Calculated properties

Al5InP6 [R3, No. 146], on the lattice of InGa5P6
functional: HSE06+BSE
refractive index at 589 nm including excitonic effects: 3.153

Sc2AgP2O [C2/m]
functional: PBEsol
Debye characteristic temperature from elastic data: 396.4 K

Pb3Hf2ZrO9 [P3m1]
functional: HSE06
computed lowest direct bandgap: 4.189 eV

SnZrBa4O8 [Cmmm, No. 65]
functional: PBEsol
atomic volume: 16.3 Å^3/atom

HgSn3Pb2S6 [Cm, No. 8]
functional: r²SCAN
atomic volume: 26.0 Å^3/atom

VSn3 [I4/mmm]
functional: r²SCAN
total magnetic moment per atom: 0.79 μB per atom

MnTiBa2O6 [Fm-3m, No. 225]
functional: r²SCAN
remark: not the ground state
atomic volume: 12.3 Å^3/atom

CuAl [Pm-3m]
functional: PET-OMat-S (machine-learned potential)
atomic volume: 13.2 Å^3/atom
experiment: CuAl (C2/m): volume = 14.03 Å³/atom (diffraction)

LiTiCu4 [F-43m], on the lattice of LiZrCu4
functional: HSE06
remark: without LO-TO splitting
ω_max(Γ): 324 1/cm

Au2Mn [I4/mmm, No. 139]
functional: PBEsol+SOC
computed band gap: 0.00 eV

ordered Sn2.5Si1.5C [R3m, No. 160]
functional: r²SCAN
enthalpy of formation: 0.83 eV atom⁻¹

Pb7Si3C4 [R3m]
functional: r²SCAN
enthalpy of formation: 0.79 eV atom⁻¹

AlGa2Ir3 [P4/mmm, No. 123]
functional: HSE06
enthalpy of formation: -0.77 eV atom⁻¹

AlTiY2C [P4/mmm, No. 123]
functional: r²SCAN
density: 4.356 g/cm^3
avg. NN distance r_NN: 2.472 Å
lattice parameter along the a axis: 4.867 Å
cell parameter along the c axis: 4.260 Å
mean nearest-neighbour (NN) distance of yttrium for a coordination number of 2: 2.433 Å
mean nearest-neighbour (NN) distance of titanium for a coordination number of 2: 2.130 Å

MgLu3Y2 [P4/mmm]
functional: vdW-DF2
atomic volume: 30.1 Å^3/atom

Y2BaO4 [Fd-3m, No. 227]
functional: WC
computed band gap: 3.34 eV

SnSb2S2Te2 [R3m, No. 160]
functional: HSE06
computed lowest direct bandgap: 0.190 eV

isokite (MgCaPO4F), +3.38% shear strain between [100] and [010]
functional: r²SCAN
remark: without LO-TO splitting
ω_max(Γ): 1066 1/cm

M'-type TaGdO4, +4.5% shear strain between [010] and [100]
functional: OFR2
largest on-site spin moment: 6.648 μB

RuNbZrN3 [P6322, No. 182]
functional: MS-B86bl
enthalpy of formation: -0.52 eV atom⁻¹

Li4RaSb2 [R-3m], -1% biaxial strain in the (0001) plane
functional: revTPSS
computed band gap: 0.46 eV

Sn4Au3 [C2/m, No. 12]
functional: SevenNet-l3i5 (machine-learned potential)
remark: without LO-TO splitting
ω_max(Γ): 122 1/cm

L10 CuAu, +2% uniaxial strain along [100], other dimensions held
functional: PBEsol
remark: doubtful
E(ε) − E(0): 4.110 meV per atom

CoFeTa4 [I422, No. 97], +1.5% shear strain between [110] and [001]
functional: HSE06
computed band gap: 0.00 eV

RbLiS [P4/nmm]
functional: HSE06
computed lowest direct bandgap: 3.907 eV

AgInSTe [Cc]
functional: r²SCAN
m_h* (harmonic average over directions): 0.230 m0

LaBi2As [C2/m]
functional: PBEsol
lattice parameter along the a axis: 6.472 Å
b: 6.500 Å
cell parameter along the c axis: 5.168 Å
density: 9.652 g/cm^3
avg. NN distance r_NN: 3.236 Å
mean nearest-neighbour (NN) distance of arsenic for a coordination number of 12: 3.384 Å

Ca2N2Se [C2/c, No. 15]
functional: HSE06
remark: doubtful: it relaxed to a cell whose proportions differ from the given one's by over 8%
atomic volume: 19.6 Å^3/atom

ZnRuZr2 [P4/mmm, No. 123]
functional: PBEsol
electron-phonon resistivity at 300 K: 29.8 μΩ·cm

Cu8Se3O [F-43m, No. 216]
functional: r2SCAN+D4
remark: doubtful: the cell and its end members may not have kept one structure
energy of mixing ΔE_mix (reference states: Cu2O and Cu2Se, both in space group Pn-3m): 91.51 meV per atom

Mo5Hf [P4/mmm, No. 123]
functional: PET-MAD-S 1.6 (machine-learned potential)
enthalpy of formation: -0.06 eV atom⁻¹

InAuHf [F-43m, No. 216]
functional: TM
atomic volume: 21.7 Å^3/atom